Simulation summary

We ran HSEsol on Tl$_{24}$MgHg$_{7}$Br$_{40}$ [I$\bar{4}$m2] and found that its volume is 31.7 Å³/atom. We ran r²SCAN+rVV10 on Cd$_{4}$Te$_{3}$S [Pmm2] and found that its volume is 31.9 Å³/atom. We ran HSE06 on Ga$_{28}$Al$_{3}$SbO$_{48}$ [P1] and found that its volume is 10.6 Å³/atom. We ran r²SCAN+rVV10 on AgAu$_{7}$ [Fm$\bar{3}$m] and found that its volume is 17.2 Å³/atom. When Mg$_{2}$SeS [I$\bar{4}$2d] is calculated with r²SCAN+rVV10, the volume is 24.2 Å³/atom. We ran r²SCAN on Fe$_{3}$Ir [Fm$\bar{3}$m] and found that its volume is 12.7 Å³/atom. We ran r²SCAN on Sr2Mg2Al15 [R-3m] and found that its volume is 19.4 Å³/atom. When SmCuW$_{2}$O$_{8}$ [P$\bar{1}$] is calculated with r²SCAN, the volume is 13.0 Å³/atom. Measurements on it find a volume of 12.82 Å³/atom (diffraction). When Cs$_{2}$KSbCl$_{6}$ [Fm$\bar{3}$m] is calculated with r²SCAN+rVV10, the volume is 34.2 Å³/atom. We ran r²SCAN on BaCu$_{3}$Sb$_{2}$ [C2/m] and found that its volume is 22.4 Å³/atom. We ran r²SCAN on Na2ZnSnS4 [I-4] and found that its volume is 24.5 Å³/atom. When Mg$_{8}$Cd$_{16}$Zn$_{7}$MnSe$_{32}$ [I$\bar{4}$] is calculated with r²SCAN+rVV10, the volume is 26.3 Å³/atom. We ran r²SCANh on Li2Nb4O11 [Cc] (no spin) and found that its volume is 12.1 Å³/atom. When Ca$_{2}$Sc$_{2}$O$_{5}$ [C2/m] is calculated with r²SCAN, the volume is 12.9 Å³/atom. When NaSbP2S6 [P21] is calculated with r²SCAN+rVV10, the volume is 22.7 Å³/atom. We ran r²SCAN+rVV10 on Ba$_{2}$CaSb$_{2}$ [P2$_{1}$/c] and found that its volume is 41.3 Å³/atom. We ran r²SCAN on NiBe4Al [F-43m] and found that its volume is 9.0 Å³/atom. When K$_{2}$Pd$_{2}$Sb [P4/nmm] is calculated with r²SCAN, the volume is 36.1 Å³/atom. When osmium disulfide [Pnnm] is calculated with r²SCAN, the volume is 15.5 Å³/atom. In experiments on OsS2 (Pa-3), the volume is 14.79 Å³/atom (diffraction). We ran r²SCAN+U on Ca$_{3}$BeCo$_{16}$O$_{32}$ [P1] and found that its volume is 11.1 Å³/atom. When Hf$_{15}$TaO$_{32}$ [P1] is calculated with r²SCAN0, the volume is 11.4 Å³/atom. We ran r²SCAN+rVV10 on Sr$_{19}$In$_{8}$N$_{7}$ [Fm$\bar{3}$m] and found that its volume is 27.7 Å³/atom. We ran HSE06 on SrHfP$_{2}$ [R$\bar{3}$m] and found that its volume is 22.7 Å³/atom. When NiHfBr$_{6}$ [P$\bar{3}$1c] is calculated with r²SCAN+rVV10, the volume is 28.2 Å³/atom.